FrZnI3 [Cmc21], (010) surface, 14.7 Å film; HSEsol; E_vac − E_VBM 6.62 eV
calcium indium nitride (Ca3InN3) [P6_3/m], (0001) slab, 12.5 Å film; rMS-RPBEl; E_vac − E_VBM 3.77 eV
Cs2PoI6 [Fm-3m], (111) slab, 6.8 Å film; GAM; E_vac − E_VBM 5.78 eV
cesium lead bromide (Cs2PbBr4) [C2/m], (100) slab, 18.7 Å film; DFT-HSE06; E_vac − E_VBM 5.90 eV
InBN2 [I-42d], (110) slab, 6.3 Å film; DFT-r2SCAN; E_vac − E_VBM 4.95 eV
HfSi2C3 [Imm2], (100) slab, 9.6 Å film; DFT-HSE06; E_vac − E_VBM 4.78 eV
strontium stannate (SrSnO3) [R-3c], (11-20) slab, 8.6 Å film; DFT-r2SCAN; E_vac − E_VBM 6.38 eV; vs measured: SrSnO3 (Pnma): ionisation energy = 8.024 eV (film, 11 nm, in situ UPS)
scandium indium sulfide (ScInS2), film, in (11-20) orientation,, about 7 Å thick (on the ordered crystal's own axes), with O for the outermost S; HSEsol; E_vac − E_VBM 4.82 eV
NpCl3 [P63/m], (0001) surface, 10.5 Å film; DFT-r2SCAN; E_vac − E_VBM 4.75 eV
potassium sodium vanadium oxide (KNa2VO4) [I-42m], (100) slab, 11.5 Å film; DFT-r2SCAN; E_vac − E_VBM 6.47 eV
ordered PbS0.5Se0.5 [I4_1/amd], (110) slab, 4.2 Å film; LAK; E_vac − E_VBM 4.90 eV
sodium hexachloropalladate(IV) (Na2PdCl6), freestanding sheet; DFT-r2SCAN; E_vac − E_VBM 8.20 eV